Simulation summary

Al2SeS [Pmn21], +1.6% uniaxial strain along [100], other dimensions held by HSE06@PBE -> calculated Eg (direct) 2.421 eV
rutile germanium dioxide, (100) plane strained biaxially by +2%, remaining dimensions unchanged by GW (G0W0@PBE) -> calculated Eg (direct) 2.261 eV [lab value: unstrained GeO2 (rutile, P42/mnm): band gap = 4.68 eV]
bcc iron by SevenNet-0 (machine-learned potential) -> bulk modulus B 96 GPa [lab value: bulk modulus = 164 GPa (alpha (bcc), powder, 298 K, X-ray diffraction in diamond anvil cell)]
δ′-LiAl3 [Pm-3m], +1.5% uniaxial strain along [111], other dimensions held by LDA -> D(E) averaged from about 0.2 eV below to about 0.2 eV above EF 0.311 states/eV per atom, ⟨vF⟩ 11.99 10⁵ m/s, strain-induced change in total energy 1.241 meV per atom, axial stress under uniaxial loading (tensile positive) 1.753 GPa